Simulation summary

HSEsol run on hexagonal lanthanum oxide (P-3m1) finished: length of lattice vector a = 3.897 angstrom, lattice parameter c = 6.047 angstrom; vs experimental value: a = 3.937, c = 6.132 Å (P-3m1 lanthanum oxide, powder XRD)
BEEF-vdW run on GdRh2 (Fd-3m) finished: length of lattice vector a = 7.623 angstrom; vs experimental value: a = 7.525 Å (MgCu2 type)
vdW-DF-cx run on zinc-blende GaN (F-43m) finished: length of lattice vector a = 4.513 angstrom; vs experimental value: a = 4.52 Å (cubic, 300 K)
vdW-DF3-opt2 run on Ti4Ni2O (Fd-3m) finished: length of lattice vector a = 11.236 angstrom; vs experimental value: a = 11.328 Å (X-ray and neutron powder diffraction)
DFT-HSE06 run on L12 trinickel aluminide finished: length of lattice vector a = 3.542 angstrom; vs experimental value: a = 3.589 Å (L1_2, 298 K)
r²SCAN+D3 run on BiMg2VO6 (Pnma) finished: length of lattice vector a = 12.149 angstrom, unit-cell parameter b = 5.434 angstrom, lattice parameter c = 7.881 angstrom
vdW-DF-cx run on TlAsSe2 (P21/c) finished: length of lattice vector a = 6.187 angstrom, unit-cell parameter b = 23.423 angstrom, lattice parameter c = 12.285 angstrom, beta = 107.81 °
LAK run on CdSb-type zinc monoarsenide finished: length of lattice vector a = 5.785 angstrom, unit-cell parameter b = 7.361 angstrom, lattice parameter c = 7.740 angstrom; vs experimental value: a = 5.679, b = 7.277, c = 7.559 Å (powder, X-ray diffraction, on the paper's own axes)
DFT (LDA) run on Fe4O5 (Cmcm) finished: length of lattice vector a = 2.660 angstrom, unit-cell parameter b = 9.518 angstrom, lattice parameter c = 12.367 angstrom; vs experimental value: a = 2.893, b = 9.807, c = 12.583 Å (X-ray powder diffraction, on the paper's own axes)
LAK run on EuZn2P2 (P-3m1) finished: length of lattice vector a = 4.112 angstrom, lattice parameter c = 7.003 angstrom; vs experimental value: a = 4.087 Å (trigonal CaAl2Si2-type, experimental lattice parameter from earlier work)
HSE06+D3 run on rocksalt barium telluride finished: length of lattice vector a = 6.908 angstrom; vs experimental value: a = 6.99 Å (rock-salt, 298 K)
AM05 run on LaSbS2Br2 (P21/c) finished: length of lattice vector a = 8.711 angstrom, unit-cell parameter b = 9.245 angstrom, lattice parameter c = 17.652 angstrom, beta = 103.76 °
DFT-PBEsol run on zircon-type lutetium orthovanadate (I41/amd) finished: length of lattice vector a = 7.018 angstrom, lattice parameter c = 6.180 angstrom; vs experimental value: a = 7.024, c = 6.232 Å (zircon type)
DFT-PBE run on CsSc(SeO3)2 (Pnma) finished: length of lattice vector a = 18.102 angstrom, unit-cell parameter b = 5.683 angstrom, lattice parameter c = 7.200 angstrom; vs experimental value: a = 17.48, b = 5.604, c = 6.992 Å (298 K, diffraction, on the paper's own axes)
vdW-DF3-opt2 run on CsBa2SnS4Cl (P21/c) finished: length of lattice vector a = 9.969 angstrom, unit-cell parameter b = 8.818 angstrom, lattice parameter c = 12.464 angstrom, beta = 90.78 °
DFT-PBEsol run on RbAuI3 (C2/m) finished: length of lattice vector a = 13.342 angstrom, unit-cell parameter b = 7.897 angstrom, lattice parameter c = 8.425 angstrom, beta = 118.51 °; vs experimental value: a = 13.447, b = 7.873, c = 8.767 Å (single crystal, 200 K, single-crystal X-ray diffraction, on the paper's own axes)
MS2 run on Tl (P63/mmc) finished: length of lattice vector a = 3.459 angstrom, lattice parameter c = 5.499 angstrom; vs experimental value: a = 3.45, c = 5.514 Å (hexagonal)
r²SCAN+rVV10 run on ScOs2 (P63/mmc) finished: length of lattice vector a = 5.172 angstrom, lattice parameter c = 8.489 angstrom; vs experimental value: a = 5.179, c = 8.484 Å (hexagonal Laves C14, MgZn2-type, 300 K, powder XRD)
optB88-vdW run on CuH (P63mc) finished: length of lattice vector a = 2.860 angstrom, lattice parameter c = 4.612 angstrom; vs experimental value: a = 2.893, c = 4.614 Å (wurtzite)
r²SCAN0 run on jeppeite (potassium hexatitanate) finished: length of lattice vector a = 15.547 angstrom, unit-cell parameter b = 3.762 angstrom, lattice parameter c = 9.070 angstrom, beta = 99.85 °
r²SCANh run on PbVO2(SeO3)F (Pbca) finished: length of lattice vector a = 8.143 angstrom, unit-cell parameter b = 12.964 angstrom, lattice parameter c = 9.837 angstrom; vs experimental value: a = 8.147, b = 13.026, c = 9.812 Å (293 K, diffraction, on the paper's own axes)
PBE0 run on LaRh (Cmcm) finished: length of lattice vector a = 3.974 angstrom, unit-cell parameter b = 11.320 angstrom, lattice parameter c = 4.196 angstrom
DFT-r2SCAN run on TiB (Pnma) finished: length of lattice vector a = 6.102 angstrom, unit-cell parameter b = 3.048 angstrom, lattice parameter c = 4.557 angstrom; vs experimental value: a = 6.12, b = 3.06, c = 4.56 Å (diffraction, on the paper's own axes)
BLYP run on calcium metagermanate perovskite (Pnma) finished: length of lattice vector a = 5.436 angstrom, unit-cell parameter b = 7.616 angstrom, lattice parameter c = 5.375 angstrom; vs experimental value: a = 5.261, b = 5.27, c = 7.447 Å (orthorhombic GdFeO3-type perovskite, single crystal, 300 K, Pbnm setting, single-crystal X-ray diffraction, on the paper's own axes)
revTPSS run on Mo2S3 (molybdenum sesquisulfide) (P21/m) finished: length of lattice vector a = 6.121 angstrom, unit-cell parameter b = 3.166 angstrom, lattice parameter c = 8.630 angstrom, beta = 102.92 °
r²SCAN+D3 run on beta-magnesium molybdate (remark: D3 may have made this false) finished: length of lattice vector a = 10.251 angstrom, unit-cell parameter b = 9.233 angstrom, lattice parameter c = 7.023 angstrom, beta = 107.32 °
SCAN run on Ta4AlC3 MAX phase finished: length of lattice vector a = 3.110 angstrom, lattice parameter c = 24.072 angstrom; vs experimental value: a = 3.08, c = 23.7 Å (MAX phase)
r²SCAN+D3 run on A15 Ti3Ir finished: length of lattice vector a = 4.972 angstrom; vs experimental value: a = 5.009 Å (A15)
DFT-r2SCAN run on orthorhombic copper monotelluride finished: length of lattice vector a = 3.315 angstrom, unit-cell parameter b = 3.963 angstrom, lattice parameter c = 7.353 angstrom; vs experimental value: a = 3.154, b = 4.093, c = 6.962 Å (vulcanite, orthorhombic Pmmn, on the paper's own axes)
revTPSS run on Heusler Fe2MnSi finished: length of lattice vector a = 5.527 angstrom; vs experimental value: a = 5.663 Å (L2_1 full Heusler, 300 K, powder XRD)
PBE+D3 run on rocksalt europium selenide (Fm-3m) finished: length of lattice vector a = 6.010 angstrom; vs experimental value: a = 6.195 Å
DFT-PBE run on perovskite NaOsO3 finished: length of lattice vector a = 5.420 angstrom, unit-cell parameter b = 7.629 angstrom, lattice parameter c = 5.373 angstrom; vs experimental value: a = 5.338, b = 5.383, c = 7.582 Å (orthorhombic perovskite, single crystal, Pbnm setting, single-crystal XRD, on the paper's own axes)